First-principles data

With PET-OMAD-S (machine-learned potential), we obtain for InNaS₂ in C2/m a K0 of 48 GPa.
With PBEsol, we obtain for Sr₅CaN₂Bi₂ in I4/mmm a K0 of 49 GPa.
Calculations on rock salt lead(II) selenide in Fm3̄m with PBEsol yield a K0 of 54 GPa. When it is measured, the bulk modulus is 47.7 GPa (cubic, from elastic constants).
With PBE, we obtain for NiAs-type nickel(II) telluride a K0 of 101 GPa. Measurements on it find a bulk modulus of 103 GPa.
With PET-OMAD-S (machine-learned potential), we obtain for AuK₂P in Cmcm a K0 of 22 GPa.
With MACE-MPA-0 (machine-learned potential), we obtain for AgCuPt₂ in P4/mmm a K0 of 154 GPa.
With PBEsol, we obtain for 2H-aluminum nitride (+0.5% (101̄0) biaxial strain) a K0 of 197 GPa. As measured, unstrained AlN (wurtzite, P63mc) has a bulk modulus of 207.9 GPa.
Calculations on TiN (titanium mononitride) in Fm3̄m (in the TiC lattice) with PET-OMAD-S (machine-learned potential) yield a K0 of 189 GPa. When unstrained TiN (cubic, Fm-3m) is measured, the bulk modulus is 325 GPa.
With PET-OMat-S (machine-learned potential), we obtain for YCdGe in P63/mmc a K0 of 65 GPa.
With PBEsol, we obtain for Cr3Si-type PtTi₃ a K0 of 172 GPa.
Calculations on AlIrCuTi in F4̄3m with PBEsol yield a K0 of 195 GPa.
Calculations on VHf₂CN₂ in P3m1 with r2SCAN yield a K0 of 253 GPa.
With PBEsol, we obtain for antifluorite lithium selenide (+1% (001) biaxial strain) a K0 of 33 GPa.
Calculations on KI (potassium iodide) in Fm3̄m with LDA yield a K0 of 16 GPa. Measurements on it find a bulk modulus of 12.7 GPa (4.2 K).
Calculations on Pt (platinum) in Fm3̄m with PBEsol yield a K0 of 291 GPa. Experiment gives it a bulk modulus of 278.3 GPa (298 K, isothermal).
Calculations on NaAgBr2 in P4/mmm with PBEsol yield a K0 of 36 GPa.